| compound | space group | system | measured | method | remark | result |
|---|---|---|---|---|---|---|
| SnPdU | P6/mmm, #191 | - | - | PET-OMat-S (machine-learned potential) | - | lowest Γ-point phonon frequency excluding acoustic modes (imaginary reported as negative) 48.96 1/cm |
| V<sub>4</sub>Ti<sub>3</sub>Hf<sub>5</sub>Zr<sub>4</sub> | I4mm, #107 | - | - | PBEsol | - | density 9.013 g/cm3; ⟨d<sub>NN</sub>⟩ 2.795 angstrom; lattice parameter along the a axis 6.474 angstrom; c-axis lattice parameter 14.11 angstrom; average Hf-site bond length (first coordination sphere) 3.003 angstrom |
| L12 Al<sub>3</sub>Pu | - | - | Al3Pu (9-layer polytype, R-3m): formation enthalpy -180.7 kJ/mol (solution calorimetry) | PBEsol | - | ΔH<sub>f</sub> -0.41 eV/atom |
| Fe<sub>2</sub>USi<sub>2</sub> | I4/mmm, #139 | +2.25% biaxial strain parallel to (001) | - | r2SCAN | doubtful; without LO-TO splitting | highest optical phonon frequency at Γ 402 1/cm |